First-principles data

| Compound | Symmetry | Case | Method | Remark | Workfunction [eV] | expt. |
|---|---|---|---|---|---|---|
| (110) NiCu2 surface | C2/m | film 9.9 angstroms in thickness | DFT-PBEsol | - | 4.64 | - |
| (11-20) SrAu2 surface | P6/mmm | film 12.0 angstroms in thickness | WC | - | 3.40 | - |
| (001) rock-salt HfC surface | Fm-3m | film 6.9 angstroms in thickness | DFT (LDA) | - | 4.20 | HfC (Fm-3m): work function = 3.4 eV |
| (001) BaSi surface | Cmcm | film 8.2 angstroms in thickness | PBE+D3(BJ) | - | 2.44 | - |
| (100) HfPtGe2 surface | Pmn2_1 | film 5.8 angstroms in thickness | DFT-r2SCAN | - | 4.40 | - |
| (001) FeB-type TiSi surface | Pnma | film 5.0 angstroms in thickness | WC | - | 4.11 | - |
| Ti2CO | R-3m | (11-20) surface, 7.5 Å film | DFT-PBEsol | - | 3.26 | - |
| (100) YInN2 surface | P4/nmm | film 5.2 angstroms in thickness | DFT-PBE | - | 3.82 | - |
| (001) B1 LaTe surface | - | film 13.0 angstroms in thickness | PBE+SOC | - | 2.95 | - |
| orthorhombic WTe2 | - | 2D form, 2 monolayers | rev-vdW-DF2 | - | 4.65 | WTe2 (Pmn21): work function = 4.9 eV ((001) face, laser ARPES) |
| 2H-BaMnO3 | P63/mmc | (11-20) surface, 11.5 Å film | DFT-PBE | not the ground state | 4.40 | - |
| (001) WAl12 surface | Im-3 | film 3.8 angstroms in thickness | DFT-PBEsol | - | 3.99 | - |
| Al2CoCu | P4/mmm | (110) surface, 4.0 Å film | DFT-PBEsol | - | 4.76 | - |
| WNbSi4 | - | (001) film, about 12 Å thick, with Ge for the outermost Si | WC | - | 4.21 | - |
| CuSn3O4 | - | 2D form | DFT-PBEsol | doubtful | 4.59 | - |
| VSnS3Se | P2_1/m | 2D form, number of layers: 1 | DFT-PBE | - | 5.68 | - |